Calculated properties

[r2SCAN] Ga₃Zr (space group #139), using the TiGa₃ cell parameters: DOS within ~0.2 eV of E_F = 0.242 states/eV per atom, average Fermi velocity = 8.087 10⁵ m/s
[PBEsol] MnFe2Co (space group Immm): DOS within ~0.2 eV of E_F = 0.999 states/eV per atom, average Fermi velocity = 2.831 10⁵ m/s, spin polarization near the Fermi level = 27.64 %, largest on-site spin moment = 2.093 μ_B, Drude ħω_p (rms average over x, y and z) = 5.075 eV, (ρλ)_avg over directions = 7.355 10⁻¹⁶ Ω m²
[LDA (VWN)] hexagonal GeSb2Te4 (space group R-3m): DOS within ~0.2 eV of E_F = 0.299 states/eV per atom
[r2SCAN] CSi₇ (space group #38): DOS within ~0.2 eV of E_F = 0.069 states/eV per atom
[LDA] α-tin: DOS within ~0.2 eV of E_F = 0.029 states/eV per atom, Hill shear modulus = 27.81 GPa, Hill-averaged Young's modulus = 69.35 GPa, elastic tensor component C11 = 72.33 GPa, elastic tensor component C12 = 32.37 GPa, elastic tensor component C44 = 34.71 GPa [measured: C11 69 GPa (inelastic neutron scattering), C12 33 GPa (inelastic neutron scattering data), C44 36.2 GPa (inelastic neutron scattering); Sn (I41/amd): shear modulus 18.4 GPa (cast); Sn (body-centred tetragonal, I41/amd): Young's modulus 55 GPa]
[PBE] MoSe₄Sn, freestanding sheet: DOS within ~0.2 eV of E_F = 0.581 states/eV per atom
[LAK] MoSe₆SnTi (space group #8), using the SnTiMoS₆ cell parameters (remark: doubtful): DOS within ~0.2 eV of E_F = 0.398 states/eV per atom
[PBEsol] Ge3Sn (space group C2/m): DOS within ~0.2 eV of E_F = 0.099 states/eV per atom
[SCAN] CSiW₂ (space group #166), at 4.5 GPa: DOS within ~0.2 eV of E_F = 0.495 states/eV per atom, average Fermi velocity = 5.437 10⁵ m/s
[PBE] PtPdNi2Si4 (space group Pm), +1.5% uniaxial strain along [010]: DOS within ~0.2 eV of E_F = 0.234 states/eV per atom
[PBE+D3] rhombohedral antimony, biaxial ε_∥ = -1%, (0001) plane (remark: doubtful): DOS within ~0.2 eV of E_F = 0.085 states/eV per atom
[PBE] CGe₃ (space group #12), under biaxial strain of +2% in the (010) plane, other dimensions fixed: DOS within ~0.2 eV of E_F = 0.092 states/eV per atom, strain energy = 9.104 meV/atom, direction-averaged in-plane stress σ_ip (positive for tension) = 3.927 GPa
[r2SCAN] SnTi₃ (space group #63): DOS within ~0.2 eV of E_F = 0.860 states/eV per atom
[PBEsol] B2 RuAl (space group Pm-3m): DOS within ~0.2 eV of E_F = 0.790 states/eV per atom, average Fermi velocity = 5.598 10⁵ m/s
[LDA] IrPdSi2 (space group Pmc21): DOS within ~0.2 eV of E_F = 0.220 states/eV per atom
[PBEsol] C₂Fe₃Ni₃ (space group #5), ε_[001] = -4.5%, uniaxial: DOS within ~0.2 eV of E_F = 0.806 states/eV per atom, spin polarization near the Fermi level = -32.93 %, largest on-site spin moment = 1.829 μ_B, strain energy = 13.84 meV/atom, uniaxial stress (+ tensile, − compressive) = -9.858 GPa
[PBEsol] AuBi₂PdSn₆ (space group #5): DOS within ~0.2 eV of E_F = 0.449 states/eV per atom
[WC] bcc tantalum metal: DOS within ~0.2 eV of E_F = 1.313 states/eV per atom, average Fermi velocity = 6.111 10⁵ m/s
[SCAN] C₃Ge₂Si₅ (space group #119), biaxial ε_∥ = -0.8%, (001) plane: DOS within ~0.2 eV of E_F = 0.206 states/eV per atom
[PBEsol] CN₄Ti₅ (space group #12), biaxial ε_∥ = -2%, (001) plane: DOS within ~0.2 eV of E_F = 0.343 states/eV per atom, strain energy = 16.39 meV/atom, direction-averaged in-plane stress σ_ip (positive for tension) = -14.28 GPa
[revTPSS] As₃BiCd₆ (space group #166): DOS within ~0.2 eV of E_F = 0.377 states/eV per atom
[PBE] Cu₂Sb₂Se₅, freestanding sheet: DOS within ~0.2 eV of E_F = 0.637 states/eV per atom
[AM05] hexagonal titanium diboride: DOS within ~0.2 eV of E_F = 0.128 states/eV per atom
[PBE+rVV10L] PdPtS₂ (space group #164): DOS within ~0.2 eV of E_F = 0.431 states/eV per atom, average Fermi velocity = 3.902 10⁵ m/s